{"compound": "BeHgZnTe₃", "space_group": "Imm2, orthorhombic", "system": "(010) face, 6.4-Å-thick slab", "method": "DFT (PBEsol)", "surface energy per unit area [J/m²]": 0.3}
{"compound": "Mg₂Pd₃Sn", "space_group": "P3̄m1, trigonal", "method": "HSE03", "D(E) averaged from about 0.2 eV below to about 0.2 eV above E_F [states/eV per atom]": 0.296}
{"compound": "ScHf₄N₄", "space_group": "I4/m, tetragonal", "system": "(001) face, 9.0-Å-thick slab", "method": "DFT (r2SCAN)", "calculated band gap E_g [eV]": 0.0}
{"compound": "Pd₂Se₃", "space_group": "Pbcn, orthorhombic", "system": "(010) face, 13.0-Å-thick slab", "method": "hybrid DFT (HSE06)", "calculated band gap E_g [eV]": 0.0}
{"compound": "CaCu₃O₄", "space_group": "Cmmm, orthorhombic", "system": "barium substituting for calcium (BaCa), 1/4 substitution", "method": "r2SCAN+D3(BJ)", "total spin moment m_s of the cell [μ_B]": 4, "largest local spin magnetic moment μ_spin [μ_B]": 0.574}
{"compound": "MoPd₉Ag₂", "space_group": "P4/mmm, tetragonal", "system": "neutral palladium vacancy (VPd) (site 2 of 4), supercell size: 24 atoms, reference: pure elements", "method": "hybrid DFT (HSE06)", "remark": "doubtful: it includes the strain energy of another functional's geometry", "formation enthalpy [eV]": 1.1}
{"compound": "Ti₄CdCu", "space_group": "Cmmm, orthorhombic", "method": "DFT (PBEsol)", "average volume per atom [A^3/atom]": 16}
{"compound": "Ta₃AsP₂", "space_group": "P6̄m2, hexagonal", "system": "(112̄0) face, 8.3-Å-thick slab", "method": "hybrid DFT (HSE06)", "remark": "doubtful: it includes the strain energy of another functional's geometry", "surface energy per unit area [J/m²]": 2.6}
{"compound": "CsLiTeCl₆", "space_group": "P312, trigonal", "method": "hybrid DFT (HSE06)", "calculated direct band gap [eV]": 3.957}
{"compound": "NiSi", "system": "(001)-oriented film, approx. thickness 8 Å, Co instead of the outermost Ni", "method": "vdW-DF-cx", "work function [eV]": 4.7}
{"compound": "Hf₃Mn₂Pd", "space_group": "P4/mmm, tetragonal", "system": "(110) face, 9.0-Å-thick slab", "method": "r2SCAN+rVV10", "remark": "doubtful: the cells may differ in a second way, such as a distortion that only some of them made, so their differences needn't come from the stated change", "magnetic moment [Bohr magnetons per atom]": 0.8}
{"compound": "SrCaMnSe₃", "space_group": "Cmcm, orthorhombic", "system": "iodine substituting for selenium (ISe) (6-fold site), 1/18 substitution", "method": "PET-OMat-S (machine-learned potential)", "remark": "not the ground state", "substitution energy [eV]": 1.3}
{"compound": "ScHfZn2", "space_group": "P4/mmm", "system": "(110) surface, 6.9 Å film", "method": "r2SCAN+SOC", "D(E) averaged from about 0.2 eV below to about 0.2 eV above E_F [states/eV per atom]": 1.050}
{"compound": "Pb2HgS2I2", "space_group": "C2/m", "method": "DFT (PBEsol)", "shear modulus (VRH average) [GPa]": 9.93, "Hill Young's modulus E_H [GPa]": 25.83, "Hill-averaged Poisson ratio": 0.301, "aggregate compressional wave velocity V_P [km s⁻¹]": 2.228, "S-wave velocity of the polycrystalline material [km s⁻¹]": 1.189}
{"compound": "Re₂SSe₃", "space_group": "P1̄, triclinic", "system": "phosphorus substituting for selenium (PSe) (site 2 of 3), 1/18 substitution", "method": "rev-vdW-DF2", "total spin moment m_s of the cell [μ_B]": 0.997, "largest local spin magnetic moment μ_spin [μ_B]": 0.238}
{"compound": "CdAl₄As₄Se", "space_group": "R3m, rhombohedral", "system": "(112̄0) face, 4.0-Å-thick slab", "method": "DFT (LDA)", "remark": "doubtful: it includes the strain energy of another functional's geometry", "surface energy per unit area [J/m²]": 0.6}
{"compound": "K2NiPbN6O12", "space_group": "Fm-3", "method": "DD-RSH-CAM", "calculated maximum bandgap in the neighbourhood of the Fermi energy [eV]": 5.366, "calculated energy separation between the highest filled and lowest empty states [eV]": 5.366, "largest local spin magnetic moment μ_spin [μ_B]": 1.820}
{"compound": "Zr₈Au", "space_group": "I4/mmm, tetragonal", "system": "(001) face, 8.4-Å-thick slab", "method": "MACE-MPA-0 (machine-learned potential)", "surface energy per unit area [J/m²]": 1.5}
{"compound": "ε-InSe", "system": "freestanding sheet, 3 ML", "method": "rev-vdW-DF2", "electron affinity χ [eV]": 5.0, "experiment": "InSe (layered, R3m): electron affinity 4.45 eV (few layers)"}
{"compound": "full-Heusler FeCo₂Ga", "system": "antimony substituting for cobalt (SbCo), 1/16 substitution", "method": "r2SCAN+rVV10", "D(E) averaged from about 0.4 eV below to about 0.4 eV above E_F [states/eV per atom]": 0.366, "degree of spin polarisation around E_F [%]": -10.68, "total spin moment m_s of the cell [μ_B]": 42.64, "largest local spin magnetic moment μ_spin [μ_B]": 3.045}
{"compound": "KCNSe", "space_group": "Pbcm, orthorhombic", "system": "(010) face, 16.7-Å-thick slab", "method": "DFT (PBEsol)", "electron affinity χ [eV]": 2.0}
{"compound": "Pt₃Ag", "space_group": "I4/mmm, tetragonal", "system": "lead substituting for silver (PbAg), x_Pb = 11.1%", "method": "r2SCAN+SOC", "D(E) averaged from about 0.4 eV below to about 0.4 eV above E_F [states/eV per atom]": 0.974}
{"compound": "Ti₆CoRu₇Al₂", "space_group": "C2, monoclinic", "method": "hybrid DFT (HSE06)", "average volume per atom [A^3/atom]": 14}
{"compound": "TiTa₂W₃", "space_group": "P4/mmm, tetragonal", "system": "hafnium substituting for tantalum (HfTa), 1/8 substitution", "method": "r2SCAN+SOC", "D(E) averaged from about 0.4 eV below to about 0.4 eV above E_F [states/eV per atom]": 1.087}
{"compound": "Ta₄MoRuC₂N₄", "space_group": "Cm, monoclinic", "method": "DFT (PBEsol)", "formation enthalpy [eV atom⁻¹]": -0.5}
{"compound": "BiSbGa₂O₆", "space_group": "Cm, monoclinic", "method": "hybrid DFT (HSE06)", "electron effective mass [m₀]": 0.43}
{"compound": "Y₃ScIr₄", "space_group": "P4/mmm, tetragonal", "system": "(110) face, 11.6-Å-thick slab", "method": "PET-OMat-S (machine-learned potential)", "surface energy per unit area [J/m²]": 1.4}
{"compound": "KAuCdS₂", "space_group": "P2/c, monoclinic", "system": "arsenic substituting for sulfur (AsS), 1/12 substitution", "method": "DFT (r2SCAN)", "total spin moment m_s of the cell [μ_B]": 1, "largest local spin magnetic moment μ_spin [μ_B]": 0.306}
{"compound": "Sr₂PbB₃P₃O₁₅", "space_group": "C2, monoclinic", "method": "hybrid DFT (HSE06)", "mixing enthalpy with respect to P3221 PbBPO₅ and P3221 SrBPO₅ [meV/atom]": 0.154}
{"compound": "Ga₂Al₂AsSb₃", "space_group": "Cm, monoclinic", "system": "(010) face, 6.4-Å-thick slab", "method": "hybrid DFT (HSE06)", "VBM depth below vacuum [eV]": 5.2}
{"compound": "ZnTa2O6", "space_group": "Imm2", "method": "hybrid DFT (HSE06)", "calculated direct band gap [eV]": 4.539, "experiment": "ZnTa2O6 (Pbcn): band gap 4.36 eV"}
{"compound": "Au₃Mg₂Cu₂", "space_group": "I4mm, tetragonal", "method": "SCAN+rVV10", "remark": "doubtful: it includes the strain energy of another functional's geometry", "mixing enthalpy with respect to I4/mmm Au₃Mg₄ and I4/mmm Au₃Cu₄ [meV/atom]": -32.26}